Calculations on LiYI4 (P2/m) with TM yield a calculated band-gap energy of 2.20 eV.

With Stillinger-Weber (force field), we obtain for Hg2Zn3SSe4 (R3m) an elastic stiffness c44 of 22.15 GPa, a Poisson's ratio (Voigt–Reuss–Hill average) of 0.322, a polycrystalline longitudinal sound velocity of 3.914 km s⁻¹, a speed of sound (shear waves, polycrystal) of 2.004 km s⁻¹ and a Debye temperature from elastic constants of 230.9 K.

Calculations on V6NiP (P3) with PET-OMat-S (machine-learned potential) yield a shear modulus (VRH average) of 96.37 GPa, an isotropic Young's modulus in the Voigt–Reuss–Hill (VRH) scheme of 246.6 GPa, a highest Gamma-point phonon wavenumber of the calculated cell of 327.7 1/cm, an energy difference ΔE with respect to the Pm-3 ordered configuration of 5.456 meV per atom, a Poisson's ratio (Voigt–Reuss–Hill average) of 0.280 and a polycrystalline longitudinal sound velocity of 6.940 km s⁻¹.

Calculations on Sr2FeNbO6 (C2/m) (+1.2% uniaxial strain along [010]) with SevenNet-0 (machine-learned potential) (remark: not the ground state) yield a mean atomic volume of 13.0 Å³/atom.

Calculations on C2HgN2 (I-42d) (at p = 6 GPa) with r2SCAN+D3(BJ) yield a mean atomic volume of 15.8 Å³/atom. Experiment gives C2HgN2 (I-42d) at ambient pressure a volume of 20.90 Å³/atom (diffraction).

With HSE06+D3, we obtain for 1T-HfSe2 (P-3m1) ([0001] axis strained uniaxially by +1.5%) an a-axis length of 3.734 Å, a unit-cell edge length c of 6.427 Å, a D_calc of 7.197 g/cm³, an average nearest-neighbour interatomic distance of 2.660 Å, a minimum distance from Se to its nearest neighbors of 2.660 Å and a distance from Se to its farthest first-shell neighbor of 2.660 Å. As measured, unstrained HfSe2 (CdI2 type, P-3m1) has a = 3.748 Å. As measured, unstrained HfSe2 (P-3m1) has a density of 7.46 g/cm³.

Calculations on NaAu3MnTe4 (P-43m) (on the lattice of NaAu3TiTe4) with GGA-PBEsol yield a calculated band-gap energy of 0.00 eV.

With HSE06, we obtain for Rb6OSe2 (P-3m1) a mean atomic volume of 33.6 Å³/atom.